{"formula": "rhombohedral ZrNb", "sg": "R-3m, No. 166", "xc": "PET-OMAD-S (machine-learned potential)", "volume [Å³ per atom]": 19.9}
{"formula": "B2 iron rhodium", "xc": "DFT (PBE)", "volume [Å³ per atom]": 13.6, "experiment": "volume 13.41 Å³/atom (diffraction)"}
{"formula": "tetragonal PZT 50/50", "sg": "I4mm, No. 107", "xc": "r2SCAN0", "remark": "doubtful: it includes the strain energy of another functional's geometry", "energy relative to the Pmm2 order [meV/atom]": 6.392}
{"formula": "monoclinic YSc4GaN6", "sg": "C2, No. 5", "xc": "r2SCAN meta-GGA", "formation energy [eV per atom]": -1.74}
{"formula": "InGaAlN3", "sg": "P3m1", "xc": "SevenNet-0 (machine-learned potential)", "volume [Å³ per atom]": 12.8}
{"formula": "trigonal Ga5ScN6", "sg": "P3m1, No. 156", "xc": "DFT-LDA", "remark": "doubtful: it includes the strain energy of another functional's geometry", "formation energy [eV per atom]": -0.88}
{"formula": "Ta3Te4", "sg": "C2/m", "xc": "DFT (PBEsol)", "remark": "doubtful: it includes the strain energy of another functional's geometry", "formation energy [eV per atom]": -0.25}
{"formula": "tetragonal PtAl4", "sg": "I4/m, No. 87", "xc": "revPBE", "density of states within about 0.2 eV of the Fermi level [states/eV per atom]": 0.378}